First-principles data

NaTlO₂ in I4₁/amd, #141 | DFT-HSE06 | calculated Eg (direct): 2.904 eV
Bi₅Sb₇, (010)-oriented film, about 13 Å thick ({11-20} on the underlying hexagonal axes), with P for the outermost Sb | DFT-PBEsol | calculated Eg (direct): 0.377 eV
PbO in P6₃mc, #186, two-dimensional structure, 1 layer | HISS | calculated Eg (direct): 3.803 eV | hole effective mass (harmonic mean over directions): 1.459 m₀; vs experiment: bulk PbO (P4/nmm): smallest direct gap = 2.84 eV (300 K, optical absorption)
La₂SnI₂ in P3̄m1, #164, two-dimensional structure, 2 layers | HSEsol | calculated Eg (direct): 0.694 eV
CsHgBrI₂(001) surface in P2₁/m, #11, 8.2 Å film | HISS | calculated Eg (direct): 3.885 eV
ordered Cd₀.₅Zn₀.₅Te(110) surface in Pmc2₁, #26, 7.7 Å film | HSE12 | calculated Eg (direct): 2.626 eV
Cd₂HgTe₃ in Imm2, #44 | DFT-HSE06 | calculated Eg (direct): 0.940 eV
NaHgSe in C2/m, #12 | DFT-r2SCAN | calculated Eg (direct): 1.798 eV
KCl₂ in C2/m, #12 | DFT-HSE06 | calculated Eg (direct): 4.373 eV
NaScS₂(112̄0) surface in R3̄m, #166, 3.7 Å film | DFT-HSE06 | calculated Eg (direct): 3.987 eV
NaRhS2 in P-3m1, (11-20) surface, 10.8 Å film | DFT-HSE06 | calculated Eg (direct): 1.360 eV
Sr₃Bi₂(112̄0) surface in P3̄m1, #164, 14.1 Å film | r²SCAN+SOC | calculated Eg (direct): 0.330 eV
α-ZrI₂, two-dimensional structure, 4 layers | rVV10 | calculated Eg (direct): 0.320 eV; vs experiment: bulk ZrI2 (α (β-MoTe2 type), P21/m): band gap = 0.1 eV (approximate, electrical)
BiSb₅Se₆Te₃ in Cm, #8, two-dimensional structure, 2 layers | HSE06+D3(BJ) | calculated Eg (direct): 0.988 eV
InGa₂AlO₆(001) surface in C2/c, #15, 5.2 Å film | HISS | calculated Eg (direct): 4.359 eV
ilmenite-type ZnGeO₃(101̄1) surface in R3̄, #148, 8.2 Å film | DFT-HSE06 | calculated Eg (direct): 3.586 eV
Na3H2I, (100) film, about 9 Å thick (on the ordered crystal's own axes), with Ag for the outermost Na | DFT-HSE06 | calculated Eg (direct): 3.500 eV
RbInPo(001) surface in Cmcm, #63, 13.8 Å film | DFT-HSE06 | calculated Eg (direct): 0.896 eV
GeC in P6̄m2, #187 | vdW-DF2 | calculated Eg (direct): 1.701 eV
TlF₃(010) surface in Pnma, #62, 3.5 Å film | DFT-HSE06 | calculated Eg (direct): 4.351 eV
Ca2H3Br in P-3m1 | GW (G0W0 from r²SCAN) | calculated Eg (direct): 3.835 eV
Li₂RaGeSe₄(100) surface in I4̄2m, #121, 7.0 Å film | N12-SX | calculated Eg (direct): 3.088 eV
Li2CaBr4 in C2/m, (010) surface, 8.5 Å film | DFT-HSE06 | calculated Eg (direct): 5.385 eV
Ag2PdO2 in C2/m, (110) surface, 5.6 Å film | DFT-HSE06 | calculated Eg (direct): 1.127 eV